Simulation summary

* YRuPd [Imma]: PET-OMat-S (machine-learned potential) formation energy -0.51 eV/atom
* Mn2Ga2Si [P-3m1], spins ferromagnetic: vdW-DF2 (remark: doubtful: it includes the strain energy of another functional's geometry) formation energy 0.12 eV/atom
* MnCd3S3Se [P4/mmm, tetragonal]: vdW-DF2 (remark: not the ground state) formation energy -0.72 eV/atom
* MgB2Te4 [I4/m, tetragonal]: PBEsol formation energy 0.07 eV/atom
* Ba4SrCaN2Bi2 [Cmmm, orthorhombic]: WC (remark: doubtful: it includes the strain energy of another functional's geometry) formation energy -0.88 eV/atom
* LaCr2AlO6 [R3]: PBEsol (remark: not the ground state) formation energy -2.55 eV/atom
* CuTlSe [P4/nmm, tetragonal]: rev-vdW-DF2 formation energy -0.23 eV/atom; vs measured: formation enthalpy -81.37 kJ/mol (298 K, EMF of cells with a Cu+ solid electrolyte)
* ScGaB2O6 [R-3]: PBEsol formation energy -2.67 eV/atom
* Mn2V2C3 [C2/m, monoclinic]: PET-OMat-S (machine-learned potential) formation energy -0.30 eV/atom
* Rh8Ru [I4/mmm, tetragonal]: MS2 (remark: doubtful: it includes the strain energy of another functional's geometry) formation energy 0.00 eV/atom
* Ni2RhAl5 [Imm2]: SevenNet-l3i5 (machine-learned potential) formation energy -0.55 eV/atom
* ZrV3S8 [R-3m, rhombohedral]: r²SCAN+D3(BJ) formation energy -1.22 eV/atom
* Hf3VSe7Te [P3m1]: MACE-MPA-0 (machine-learned potential) (remark: doubtful: it includes the strain energy of another functional's geometry) formation energy -1.13 eV/atom
* Pd4La2GeSb3 [P-4m2, tetragonal]: revTPSS (remark: doubtful: it includes the strain energy of another functional's geometry) formation energy -0.92 eV/atom
* Co6NiTa2Ti2 [P3m1]: LDA (remark: doubtful: it includes the strain energy of another functional's geometry) formation energy -0.26 eV/atom
* Al4Pt2Mg3 [C2/m, monoclinic]: PBEsol formation energy -0.57 eV/atom